Q: What does r²SCAN+rVV10 give for SrPt2Bi2 (#11)?
A: The volume is 25.2 Å3/atom.

Q: What does r2SCAN meta-GGA give for LiScNpS4 (Imma)?
A: The volume is 23.3 Å3/atom.

Q: What does r2SCAN meta-GGA give for CaWB4 (#191)?
A: The volume is 10.0 Å3/atom.

Task: estimate the r²SCAN+rVV10 result for CsAtCl2 (R-3m).
Answer: volume 35.5 Å3/atom

Q: What does r²SCAN+U give for CrB2O4 (#15)?
A: The volume is 8.3 Å3/atom.

Q: What does r2SCAN meta-GGA give for ThHfFe2H6 (#166)?
A: The volume is 9.1 Å3/atom.

Task: estimate the r2SCAN meta-GGA result for MoMn4SiC (#36).
Answer: volume 11.6 Å3/atom

Task: estimate the r2SCAN meta-GGA result for Sc4PdZn2In (#166).
Answer: volume 19.3 Å3/atom

Q: What does r2SCAN meta-GGA give for Pd5AuAl6 (#65)?
A: The volume is 14.5 Å3/atom.

Q: What does r2SCAN meta-GGA give for HoMoB4 (#55)?
A: The volume is 10.5 Å3/atom.

Q: What does r2SCAN meta-GGA give for Pd3Pt2Sb (#65)?
A: The volume is 15.8 Å3/atom.

Task: estimate the r²SCAN+rVV10 result for C10H8Au2Br6N2 (#15).
Answer: volume 15.6 Å3/atom

Task: estimate the r²SCAN+rVV10 result for C14H22I2N2O4PtS2 (#2).
Answer: volume 11.3 Å3/atom
Experimentally, C14H22I2N2O4PtS2 (P-1) has a volume of 11.92 Å³/atom (293 K, diffraction).

Q: What does r2SCAN meta-GGA give for Ra3SrCa2W2O12 (R3)?
A: The volume is 15.0 Å3/atom.

Task: estimate the r²SCAN+rVV10 result for CdGe5Br12 (#12).
Answer: volume 29.1 Å3/atom

Q: What does r2SCAN meta-GGA give for LiMoO2(AsO4) (#33)?
A: The volume is 11.4 Å3/atom.
In the lab, it shows a volume of 11.39 Å³/atom (diffraction).